PET-OMAD-S (machine-learned potential) gives LaPO3 (R3m) (remark: without LO-TO splitting) an ω_max(Γ) of 875 cm-1.

MACE-MPA-0 (machine-learned potential) predicts that HfRhPtZn (I-4m2, tetragonal) (remark: without LO-TO splitting) has an ω_max(Γ) of 183 cm-1.

DFT (PBEsol) gives Au2InZn3 (P-4m2) (remark: without LO-TO splitting) an ω_max(Γ) of 176 cm-1.

DFT (PBEsol) gives Fr2TlInI6 (Fm-3m) (remark: without LO-TO splitting) an ω_max(Γ) of 131 cm-1.

In experiments on unstrained SiS2 (bulk chain structure of edge-sharing tetrahedra, Ibam), the highest zone-centre phonon is 630 cm⁻¹ (Raman). HSE06+D3 gives CdI2-type SiS2 (P-3m1) (-1.5% biaxial strain in the (0001) plane) (remark: without LO-TO splitting) an ω_max(Γ) of 614 cm-1.

PET-OMat-S (machine-learned potential) gives SrMoF6 (R-3, rhombohedral) (remark: without LO-TO splitting) an ω_max(Γ) of 610 cm-1.

DFT (PBEsol) gives SrPt2ZnAl (I-4m2, tetragonal) (remark: without LO-TO splitting) an ω_max(Γ) of 280 cm-1.

r2SCAN meta-GGA predicts that VWRhPt (Pmmm, orthorhombic) (shear strain of +4.5% between the [100] and [001] directions) (remark: without LO-TO splitting) has an ω_max(Γ) of 252 cm-1.

DFT (PBEsol) gives Ca2CuSnN (P4/mmm, tetragonal) (remark: without LO-TO splitting) an ω_max(Γ) of 693 cm-1.

rVV10 gives Hf3PtS3Se5 (P3m1, trigonal) (remark: without LO-TO splitting) an ω_max(Γ) of 302 cm-1.

SevenNet-l3i5+D3(BJ) (machine-learned potential) gives Al7P5As2 (R3m, rhombohedral) (remark: without LO-TO splitting) an ω_max(Γ) of 449 cm-1.

r2SCAN+D3(BJ) gives AsSeCl (P3m1, trigonal) (remark: without LO-TO splitting) an ω_max(Γ) of 281 cm-1.

Measurements on LaCuO2 (R-3m) find a highest zone-centre phonon of 652 cm⁻¹ (3-layer polytype, powder, Raman). r2SCAN meta-GGA predicts that 3R-LaCuO2 (remark: without LO-TO splitting) has an ω_max(Γ) of 652 cm-1.

DFT (PBEsol) predicts that Ca2CoNiIn4 (Amm2, orthorhombic) (remark: without LO-TO splitting) has an ω_max(Γ) of 195 cm-1.

DFT (PBEsol) gives TiRhCuPb (F-43m) (remark: without LO-TO splitting) an ω_max(Γ) of 183 cm-1.

DFT (PBEsol) predicts that PbO (plumbous oxide) (I4/m, tetragonal) (remark: without LO-TO splitting) has an ω_max(Γ) of 504 cm-1.

HSE06 hybrid DFT gives Fr2MoCuI6 (Fm-3m, cubic) (under 1 GPa) (remark: not the ground state; without LO-TO splitting) an ω_max(Γ) of 178 cm-1.

r2SCAN meta-GGA gives hcp titanium (shear strain of +3% between the [11-20] and [1-100] directions) (remark: doubtful: differences from other cells or methods may come from unequal k-meshes, smearings or other settings; without LO-TO splitting) an ω_max(Γ) of 168 cm-1.

PET-OMat-S (machine-learned potential) predicts that HfTi2N (Cmmm, orthorhombic) (remark: without LO-TO splitting) has an ω_max(Γ) of 616 cm-1.

Experiment gives SiC (3-layer polytype, F-43m) at ambient pressure a highest zone-centre phonon of 795 cm⁻¹ (Raman). r2SCAN meta-GGA gives 8H-carborundum (under 2 GPa) (remark: without LO-TO splitting) an ω_max(Γ) of 974 cm-1.

DFT (PBEsol) predicts that Mg2GeSiAs4 (I-4, tetragonal) (lattice parameters set to Mg2SnSiAs4 values) (remark: without LO-TO splitting) has an ω_max(Γ) of 353 cm-1.

r2SCAN meta-GGA gives Ba2TlVO6 (I4/m, tetragonal) (lattice parameters set to Ba2TlNbO6 values) (remark: doubtful; without LO-TO splitting) an ω_max(Γ) of 674 cm-1.

HSE06 hybrid DFT gives SrPd2In (R-3m, rhombohedral) (remark: without LO-TO splitting) an ω_max(Γ) of 179 cm-1.

r2SCAN meta-GGA predicts that Y2Ni2GeSi (P-6m2, hexagonal) (lattice parameters set to La2Ni2GeSi values) (remark: without LO-TO splitting) has an ω_max(Γ) of 293 cm-1.